Computed values

| Formula | Symmetry | System | experimental value | Functional | Remark | Result |
|---|---|---|---|---|---|---|
| GeSc2Se2Te2 | Pmm2 | +1.5% isotropic strain within the (010) plane | - | PBE | - | lattice parameter a 5.748 Å; length of lattice vector b 5.715 Å; lattice parameter c 11.70 Å; mass density 4.974 g cm⁻³; mean nearest-neighbor separation 2.766 Å; shortest Te nearest-neighbour distance 2.817 Å |
| CsBrF6 | R-3 | - | a = 7.799, c = 7.963 Å (diffraction) | PBEsol | - | lattice parameter a 7.919 Å; lattice parameter c 7.981 Å; mass density 3.756 g cm⁻³; mean nearest-neighbor separation 2.040 Å |
| AlB2-type ZrB2 | P6/mmm | - | a = 3.156, c = 3.537 Å (hexagonal), density 6.09 g/cm³ (X-ray density) | r²SCAN | - | lattice parameter a 3.168 Å; lattice parameter c 3.551 Å; mass density 6.071 g cm⁻³; mean nearest-neighbor separation 2.069 Å |
| W3MoS8 | - | two-dimensional (2D) nanosheet | - | PBEsol | - | lattice parameter a 6.291 Å; mean nearest-neighbor separation 2.397 Å; thickness d from the bottommost to the topmost atom 3.130 Å |
| FePt2Ni | Pmmm | uniaxial [001] strain of +1.2% | unstrained FePt2Ni (ferronickelplatinum, P4/mmm): density 15.39 g/cm³ | PBEsol | - | lattice parameter a 2.676 Å; length of lattice vector b 3.613 Å; lattice parameter c 5.449 Å; mass density 15.91 g cm⁻³; mean nearest-neighbor separation 2.626 Å; shortest Fe nearest-neighbour distance 2.634 Å |
| CoWP | Pnma | +0.5% isotropic strain within the (001) plane | - | PBE | - | lattice parameter a 5.815 Å; length of lattice vector b 3.772 Å; lattice parameter c 6.720 Å; mass density 12.34 g cm⁻³; mean nearest-neighbor separation 2.255 Å; shortest P nearest-neighbour distance 2.193 Å |
| Ba2SnTiO6 | P4/mmm | +3% isotropic strain within the (110) plane | - | PBEsol | - | lattice parameter a 5.767 Å; lattice parameter c 4.195 Å; mass density 6.400 g cm⁻³; mean nearest-neighbor separation 2.187 Å; shortest Sn nearest-neighbour distance 2.048 Å; distance from tin to the furthest atom in its first coordination sphere 2.143 Å |
| ReBiO4 | Cmcm | - | a = 3.839, b = 14.914, c = 5.534 Å (diffraction, on the paper's own axes) | LDA | doubtful | lattice parameter a 3.831 Å; length of lattice vector b 14.96 Å; mean nearest-neighbor separation 1.987 Å |
| YNi5Sn | Pnma | - | - | PBE | - | lattice parameter a 8.046 Å; length of lattice vector b 4.858 Å; lattice parameter c 10.22 Å |
| alpha-Si3N4 | P31c | +0.5% isotropic strain within the (0001) plane | unstrained Si3N4 (α, P31c): a = 7.75, c = 5.62 Å, density 3.2 g/cm³ (ceramic, hot pressed) | PBE | - | lattice parameter a 7.850 Å; lattice parameter c 5.646 Å; mass density 3.092 g cm⁻³; mean nearest-neighbor separation 1.743 Å; shortest N nearest-neighbour distance 1.736 Å; distance from nitrogen to the furthest atom in its first coordination sphere 1.764 Å |
| Sn7C | P-43m | - | - | PBE | - | lattice parameter a 6.270 Å; mass density 5.680 g cm⁻³; mean nearest-neighbor separation 2.529 Å; shortest C nearest-neighbour distance 2.326 Å; distance from carbon to the furthest atom in its first coordination sphere 2.326 Å |
| Zr2Nb6C3N5 | P3m1 | -1.5% isotropic strain within the (0001) plane | - | PBE | - | lattice parameter a 3.026 Å; lattice parameter c 23.13 Å; mass density 7.657 g cm⁻³; mean nearest-neighbor separation 2.252 Å; shortest Nb nearest-neighbour distance 2.224 Å; distance from niobium to the furthest atom in its first coordination sphere 2.288 Å |
| Rb6KMnAs4 | Pmn21 | - | - | PBE | - | lattice parameter a 10.82 Å; length of lattice vector b 9.444 Å; lattice parameter c 8.746 Å |
| Al7InN4P4 | Cm | +1% isotropic strain within the (010) plane | - | PBE | - | lattice parameter a 11.69 Å; length of lattice vector b 6.982 Å; lattice parameter c 8.446 Å; mass density 3.169 g cm⁻³; mean nearest-neighbor separation 2.063 Å; shortest P nearest-neighbour distance 2.329 Å |
| Gd3IrNi | C2/m | - | - | PBE+U | - | lattice parameter a 13.52 Å; length of lattice vector b 3.924 Å; lattice parameter c 9.470 Å; lattice angle β of the conventional cell 107.7 deg |
| SbVSe4 | - | sheet, -0.8% uniaxial strain in its plane, at right angles to a shortest lattice vector | - | PBEsol | - | lattice parameter a 3.552 Å; length of lattice vector b 6.574 Å; mean nearest-neighbor separation 2.515 Å; thickness d from the bottommost to the topmost atom 3.084 Å; shortest Sb nearest-neighbour distance 2.711 Å; distance from antimony to the furthest atom in its first coordination sphere 2.727 Å |